DFT results

Within hybrid DFT (HSE06), Na2LiCu3C6 in R32 (on the lattice of Na2LiAu3C6) is found to have a calculated direct gap Eg,dir of 3.307 eV and a median optical transition energy of 7.314 eV.
Mg2CdZn2Se5 in I-4m2 ([100] axis strained uniaxially by +1.2%) was studied in hybrid DFT (HSE06), where its calculated direct gap Eg,dir equals 2.532 eV, its strain energy Es equals 0.613 meV atom⁻¹ and its uniaxial stress (tension positive) equals 0.701 GPa.
Within rev-vdW-DF2, Y3InTe6 in R3m is found to have a calculated direct gap Eg,dir of 0.835 eV.
Within DSH, α-MoO3 in Pnma (+1.6% biaxial strain in the (100) plane) is found to have a calculated direct gap Eg,dir of 5.112 eV. Measurements on MoO3 (orthorhombic alpha-MoO3, Pnma) find a smallest direct gap of 3.2 eV (nanostructure, diffuse reflectance spectroscopy).
Within hybrid DFT (HSE06), Ag2SnSiTe4 in P1 (+4.5% uniaxial strain along [010], other dimensions held) is found to have a calculated direct gap Eg,dir of 0.819 eV.
CuGaTeS in Cc ((001) in-plane biaxial strain of +1%) was studied in B3PW91, where its calculated direct gap Eg,dir equals 1.866 eV.
C9H8INO2S in P-1 was studied in r2SCAN50+SOC, where its calculated direct gap Eg,dir equals 6.177 eV.
Within hybrid DFT (HSE06), AlGa2N2P in Imm2 is found to have a calculated direct gap Eg,dir of 1.238 eV.
Within hybrid DFT (HSE06), MgCd2Zn4Te7 in R3m ((0001) in-plane biaxial strain of +1.5%) is found to have a calculated direct gap Eg,dir of 1.744 eV.
TaReTe4 in Pmmn was studied in sX-LDA, where its calculated direct gap Eg,dir equals 0.985 eV.
Within DFT (LDA), MgGeP2 in I-42d is found to have a calculated direct gap Eg,dir of 1.258 eV. In the lab, MgGeP2 (sphalerite, F-43m) shows a band gap of 2.0 eV.
Within hybrid DFT (HSE06), α-UCdO4 (ε_biax = +4.5% in the (0001) plane, all other strains zero) is found to have a calculated direct gap Eg,dir of 3.572 eV and a directionally averaged hole effective mass (harmonic mean) of 2.334 mₑ.
Within r2SCAN0, Cd2HgZn2Te5 in I-4m2 is found to have a calculated direct gap Eg,dir of 2.329 eV.
C34H42N6NiS4 in P-1 (at 0.5 GPa) was studied in HSE06+D3(BJ), where its calculated direct gap Eg,dir equals 1.344 eV.
Within DFT (LDA), Ge2ZnO3 in P2_1/m (using the Sn2ZnO3 cell parameters) is found to have a calculated direct gap Eg,dir of 1.611 eV.
Within DFT (r2SCAN), PbHg2ZnTe4 in R3m is found to have a calculated direct gap Eg,dir of 0.498 eV.
Within GW (G0W0 from HSE06), ordered GeSe0.5Te0.5 in Pmn2_1 (ε_biax = +2.4% in the (010) plane, all other strains zero) is found to have a calculated direct gap Eg,dir of 1.201 eV.
Cd5ZnSSe5 in P3m1 ((0001) in-plane biaxial strain of -3%) was studied in PBE0-1/3, where its calculated direct gap Eg,dir equals 2.688 eV.
Within HSE06@PBE, antimony selenoiodide in Pnma ((001) in-plane biaxial strain of +2.25%) is found to have a calculated direct gap Eg,dir of 2.071 eV.
Within SCAN0, C4H10 in P2_1/c ((001) in-plane biaxial strain of -3.6%) is found to have a calculated direct gap Eg,dir of 9.515 eV.
RbKAuP in P21/m was studied in hybrid DFT (HSE06), where its calculated direct gap Eg,dir equals 1.506 eV.
KTlCdSnSe4 in I222 (on the lattice of KTlCdSnTe4) was studied in sX-LDA, where its calculated direct gap Eg,dir equals 2.468 eV.
lithium aluminate in P6_3/mmc was studied in M05-2X, where its calculated direct gap Eg,dir equals 8.611 eV.
Within DFT (r2SCAN), strontium zinc oxide in Cmcm is found to have a calculated direct gap Eg,dir of 2.705 eV. In the lab, SrZnO2 (Pnma) shows a band gap of 3.95 eV (nanostructure, optical absorption edge).
Within PBEsol0, C8H4Cl2N2 in C2/c (pressurized to 2 GPa) is found to have a calculated direct gap Eg,dir of 4.096 eV.
HgCd4S3Se2 in Imm2 (using the HgZn4S3Se2 cell parameters) was studied in SCAN, where its calculated direct gap Eg,dir equals 1.159 eV.
Within r2SCAN+rVV10, SnZnSeTe in R3m is found to have a calculated direct gap Eg,dir of 0.389 eV.
Cd7Se3Te4 in R3m was studied in hybrid DFT (HSE06), where its calculated direct gap Eg,dir equals 1.032 eV.
Within HSE06+D3, CI3F3Si in C2/m (pressurized to 4.5 GPa) is found to have a calculated direct gap Eg,dir of 3.514 eV and a directionally averaged hole effective mass (harmonic mean) of 1.393 mₑ.
CdSn2O2Br2 in C2/m was studied in vdW-DF3-opt2, where its calculated direct gap Eg,dir equals 1.961 eV.
SnF4 in C2/c (at 3 GPa) was studied in HSE06+D3, where its calculated direct gap Eg,dir equals 5.568 eV.
Within SOGGA11, M-type lutetium tantalate in C2/c ((001) in-plane biaxial strain of +1%) is found to have a calculated direct gap Eg,dir of 4.599 eV.